Simulation summary

Q: What does LAK give for Sr2TiPbO6 (Fm-3m) (on the lattice of Ba2TiPbO6)?
A: The calculated Eg is 1.56 eV.

Task: estimate the PET-OMat-S (machine-learned potential) result for ThCu2 (P6/mmm).
Answer: B0 95 GPa

Q: What does RPBE give for Ag₅Ti₂F₁₃ (C2/m) (remark: doubtful: it includes the strain energy of another functional's geometry)?
A: The heat of formation is -2.05 eV per atom.

Q: What does DFT-PBE give for Ca₂RuTaO₆ (I4/m)?
A: The DOS within ~0.2 eV of EF is 0.396 states/eV per atom, the degree of spin polarisation around EF is -93.45 % and the largest atomic spin magnetic moment is 0.583 Bohr magnetons.

Task: estimate the HSE03 result for Sc₂Ge₂Te₅ (P3̄m1) (under biaxial strain of +2.4% in the (0001) plane).
Answer: calculated min. direct gap 0.915 eV

Q: What does SCAN give for β-lithium arsenate (uniaxial strain ε = +2.4% along [001])?
A: The me* is 0.60 m_0.

Task: estimate the PET-OMAD-S (machine-learned potential) result for Ir₂B₃ (C2/m) (uniaxial strain ε = +0.75% along [001]).
Answer: V/N 9.9 Å³/atom

Q: What does DFT (r2SCAN) give for β-tridymite silica (uniaxial strain ε = -1.2% along [112̄0])?
A: The calculated min. direct gap is 6.022 eV.
When unstrained SiO2 (P42/mnm) is measured, the optical gap is 8.75 eV (single crystal, 290 K, optical absorption threshold).

Task: estimate the MACE-MPA-0 (machine-learned potential) result for MgCd₂S₂Se (P3m1) (under biaxial strain of -2.4% in the (112̄0) plane).
Answer: energy relative to the unstrained structure 6.772 meV atom⁻¹ and mean in-plane stress (negative in compression) -1.691 GPa

Q: What does DFT-PBEsol give for Ba₃Si₆N₄O₉ (P3)?
A: The V/N is 14.1 Å³/atom.

Q: What does DFT-PBEsol give for NiAs-type MoN (P63/mmc) (+2.25% biaxial strain in the (0001) plane)?
A: The strain perpendicular to the (0001) plane is -1.260 %.

Q: What does LAK give for CoNiSi4 (P4/mmm) (+1.5% biaxial strain in the (001) plane)?
A: The DOS within ~0.2 eV of EF is 0.170 states/eV per atom.

Task: estimate the DFT-PBE result for MnFe₂Pt₉ (P4/mmm).
Answer: crystal density 17.73 g/cc, average distance from each atom to its closest neighbor 2.754 Å, a 3.913 Å, cell parameter along the c axis 11.76 Å and average Pt-site bond length (12 nearest neighbors) 2.768 Å

Q: What does DFT (r2SCAN) give for PtSn₂S₆ (P3̄m1)?
A: The me* is 0.42 m_0.

Q: What does rev-vdW-DF2 give for TaMoSe₄ (P6̄m2)?
A: The DOS within ~0.2 eV of EF is 0.441 states/eV per atom.

Task: estimate the DFT (r2SCAN) result for BaAlGe (P6̄m2).
Answer: DOS within ~0.2 eV of EF 0.479 states/eV per atom and average band velocity magnitude at EF 4.865 10⁵ m/s

Task: estimate the r²SCAN+D3(BJ) result for GaB4N3As2 (Cm).
Answer: me* 0.53 m_0

Task: estimate the LDA+SOC result for HfPtSSe₃ (P3m1).
Answer: DOS within ~0.2 eV of EF 0.167 states/eV per atom

Q: What does rev-vdW-DF2 give for ScGe2SbTe5 (P3m1) (+1% biaxial strain in the (10-10) plane)?
A: The V/N is 29.5 Å³/atom.

Task: estimate the DFT-PBE result for Co (Fm-3m).
Answer: V/N 10.9 Å³/atom
When it is measured, the volume is 11.13 Å³/atom (291 K, diffraction).

Q: What does DFT-PBE give for ordered Hg₀.₅Zn₀.₅Te (P4̄m2) (under biaxial strain of +3% in the (110) plane, other dimensions fixed)?
A: The average distance from each atom to its closest neighbor is 2.796 Å, the minimum distance from Hg to its nearest neighbors is 2.919 Å and the maximum distance from Hg to its first-shell neighbors is 2.919 Å.

Task: estimate the DFT-PBEsol result for Al₅N₂Sb₂As (C2).
Answer: crystal density 4.350 g/cc, average distance from each atom to its closest neighbor 2.123 Å, a 11.71 Å, b 5.200 Å, cell parameter along the c axis 8.364 Å and cell angle beta (conventional cell) 133.8 °

Task: estimate the PBE+D3(BJ) result for GeBiSbSe₄ (R3m).
Answer: heat of formation -0.09 eV per atom

Task: estimate the mBJ result for In₂AlBN₄ (Cm).
Answer: calculated min. direct gap 1.482 eV

Task: estimate the GW (G0W0 from PBE) result for wurtzite AlN (P63mc).
Answer: calculated min. direct gap 5.663 eV
As measured, it has a band gap of 6.2 eV (2H, direct).

Task: estimate the CHGNet 0.3.0 (machine-learned potential) result for La₂FeAlO₆ (R3̄).
Answer: V/N 11.8 Å³/atom

Q: What does DFT-PBEsol give for ordered ZnS₀.₇₅Se₀.₂₅ (Pm)?
A: The hole effective mass mh* harmonically averaged over directions is 0.383 m_0.

Q: What does HSE06@PBE give for ordered Ga₀.₂₅Al₀.₇₅Sb₀.₅As₀.₅ (Pm) (uniaxial strain ε = +1% along [010])?
A: The calculated Eg is 0.98 eV.

Task: estimate the rev-vdW-DF2 result for Zn₆GaBi (R3̄m) (remark: doubtful: it includes the strain energy of another functional's geometry).
Answer: heat of formation 0.12 eV per atom

Task: estimate the WC result for Hf₂TiMoSi₄ (Pm).
Answer: calculated Eg 0.00 eV

Q: What does DFT-PBEsol give for ordered Mg₀.₂₅Cd₀.₂₅Zn₀.₅O (Cm)?
A: The lowest Γ-point phonon frequency excluding acoustic modes (imaginary reported as negative) is 65.62 cm⁻¹.

Q: What does PBE+U give for LiCr4Ni3O12 (Im-3)?
A: The V/N is 9.8 Å³/atom.